Computed values

rhombohedral InAlPAs (R3m), (11-20) surface, 6.1 Å thick film
functional: HSE06
electron affinity χ: 4.6 eV

pyrite FeS2 (Pa-3), neutral Fe vacancy, 24-atom cell
functional: MS2
net spin magnetisation per cell: 1.999 μB
largest on-site spin moment: 0.277 μB

β-molybdenum digermanide
functional: GGA-PBE
ΔEf: -0.2 eV/atom

trigonal Ge5Si2C (P3m1), neutral Ge vacancy (site 3 of 5), 32-atom host supercell, chemical potentials taken from the elemental phases
functional: rev-vdW-DF2
ΔEf: 2.4 eV

orthorhombic WMoSSe3 (Pmn21), Fe substitutional on Mo, 1 of 4 replaced
functional: rVV10
substitution energy: 2.3 eV

baddeleyite-type titanium dioxide
functional: GGA-PBEsol
mean atomic volume: 10 Å³ per atom
observed: volume = 8.68 Å³/atom (diffraction)

orthorhombic SnSi2Ge3 (Cmc21)
functional: LDA
ΔEf: 0.0 eV/atom

MgSb2O6 (P42/mnm), Cl substituting for O (site 1 of 2), 1 in 24
functional: r²SCAN
substitution energy: 4.5 eV